DFT results

Task: estimate the PBEsol result for Sn4GeSeTe4 [R3m] (-1.2% biaxial strain in the (0001) plane).
Answer: atomic volume 28.8 Å³ per atom

Q: What does CHGNet 0.3.0 (machine-learned potential) give for rhombohedral Ni$_3$Se$_2$ [R32] ((0001)-plane biaxial strain: -1%)?
A: The atomic volume is 15.1 Å³ per atom.
When unstrained Ni3Se2 (R32) is measured, the volume is 15.21 Å³/atom (diffraction).

Task: estimate the PBE+D3(BJ) result for In$_3$GaSe$_4$ [P3m1] (-0.75% [1$\bar{1}$00] uniaxial strain).
Answer: electron effective mass 0.08 m0

Task: estimate the GW (G0W0@PBE) result for 4H-SiC ((0001)-plane biaxial strain: +1.5%).
Answer: computed VBM–CBM gap 3.06 eV
Experiment gives unstrained SiC (4H, P63mc) a band gap of 3.23 eV (indirect).

Q: What does PBEsol give for WMoSi$_4$ [P2]?
A: The B$_0$ is 228 GPa.

Task: estimate the PBE result for B2 CoAl.
Answer: B$_0$ 180 GPa
In the lab, it shows a bulk modulus of 162 GPa.

Task: estimate the GW (G0W0@PBE) result for ScGaO$_3$ [P6$_3$/mmc].
Answer: computed VBM–CBM gap 4.71 eV

Task: estimate the PBE result for AlIn3N2As2 [Pm].
Answer: atomic volume 20.1 Å³ per atom

Q: What does PBE give for Sn$_4$Ge$_9$C$_3$ [P3m1] (remark: doubtful: it includes the strain energy of another functional's geometry)?
A: The E$_{form}$ is 0.50 eV atom⁻¹.

Task: estimate the r²SCAN result for LaScAl2O6 [P-3m1] (+1% biaxial strain in the (10-10) plane).
Answer: electron effective mass 2.11 m0

Task: estimate the LDA result for Zn$_2$NiO$_3$ [P$\bar{3}$m1] ((0001)-plane biaxial strain: -1%).
Answer: net spin moment 0.00 μB/atom

Q: What does r²SCAN give for Cr$_2$F$_5$ [C2/c]?
A: The computed VBM–CBM gap is 0.70 eV.

Task: estimate the CHGNet 0.3.0 (machine-learned potential) result for TiV2NbO8 [Cmmm].
Answer: atomic volume 11.0 Å³ per atom

Task: estimate the MS2 result for a freestanding sheet of MoReS$_4$ (under an in-plane biaxial strain of +3%).
Answer: density of electronic states g(E) within roughly 0.2 eV on either side of the Fermi level 0.707 states/eV per atom

Q: What does PET-MAD-S 1.6 (machine-learned potential) give for Pd8PI [P-4] (+2% uniaxial strain along [110], other dimensions held)?
A: The strain energy is 3.570 meV/atom and the uniaxial stress (tension positive) is 3.412 GPa.

Q: What does PBEsol give for LuAlO$_3$ [R3m]?
A: The atomic volume is 11.3 Å³ per atom.

Task: estimate the PBEsol result for MgZn2O3 [P-3m1] (+4.5% biaxial strain in the (0001) plane, other dimensions held).
Answer: strain energy 45.14 meV/atom and average in-plane normal stress (+ tensile, − compressive) 15.51 GPa

Q: What does PBEsol give for Si3C2Ge [P3m1] (at 10 GPa)?
A: The volume change is -6.162 %.

Q: What does PBEsol give for Mg$_2$Cd$_2$HgS$_5$ [R3m]?
A: The unit-cell parameter a is 4.087 angstrom, the lattice parameter c is 49.81 angstrom, the density is 4.385 g/cm3, the avg. NN distance r$_{NN}$ is 2.485 angstrom, the smallest first-neighbour distance of sulfur is 2.443 angstrom and the largest S–ligand distance in the first coordination shell is 2.539 angstrom.

Q: What does PBE give for MgZnO$_2$ [P$\bar{4}$m2] ((001)-plane biaxial strain: +1.5%)?
A: The ε$_⊥$ (normal to the (001) plane) is -2.357 %.

Q: What does WC give for ZnCdSSe [R3m]?
A: The electron effective mass is 0.10 m0.

Task: estimate the PBE+D3(BJ) result for InGaSeTe [Cm].
Answer: atomic volume 29.4 Å³ per atom

Q: What does GLLB-SC give for Cs$_2$AgSbBr$_6$ double perovskite [Fm$\bar{3}$m]?
A: The computed VBM–CBM gap is 1.50 eV.
When Cs2AgSbBr6 (Fm-3m) is measured, the band gap is 1.64 eV (double perovskite, indirect).

Q: What does PBE give for NaCl-type CuO (under 12 GPa) (remark: without LO-TO splitting)?
A: The highest optical phonon frequency at Γ is 400 1/cm.
Experimentally, CuO (monoclinic (tenorite), C2/c) at ambient pressure has a highest zone-centre phonon of 625 cm⁻¹ (powder, 300 K, Raman spectroscopy).

Task: estimate the HSE06@PBE result for CsBr [Fm$\bar{3}$m] (with the lattice vectors of CsCl).
Answer: computed VBM–CBM gap 5.85 eV
In experiments on unstrained CsBr (Pm-3m), the band gap is 7.5 eV (mean value).

Q: What does r²SCAN give for Ag$_2$InNbO$_5$ [P4mm]?
A: The atomic volume is 14.4 Å³ per atom.

Q: What does PBEsol give for rutile TiO2 [P42/mnm]?
A: The hole effective mass m$_h$* harmonically averaged over directions is 2.891 m0.
Experimentally, TiO2 (anatase, I41/amd) has a hole mass of 0.8 m_e (298 K).

Task: estimate the PBEsol result for MgSnAs2 [R3m] (-1.5% uniaxial strain along [0001]).
Answer: strain energy 1.134 meV/atom and uniaxial stress (tension positive) -0.884 GPa

Q: What does PBE give for Ni$_2$AgSn [F$\bar{4}$3m]?
A: The E$_{form}$ is 0.09 eV atom⁻¹.

Task: estimate the SevenNet-0 (machine-learned potential) result for SnSiO$_4$ [C2] (remark: without LO-TO splitting).
Answer: highest optical phonon frequency at Γ 1130 1/cm

Task: estimate the PBE result for Pb$_2$SSe [Pmm2] (under uniaxial strain of +1% in the [010] direction, other dimensions fixed).
Answer: avg. NN distance r$_{NN}$ 2.975 angstrom

Q: What does PBEsol give for PbZnS2 [P3m1] (on the lattice of PbCdS2)?
A: The avg. NN distance r$_{NN}$ is 2.534 angstrom and the mean Zn-site bond distance (CN = 4) is 2.459 angstrom.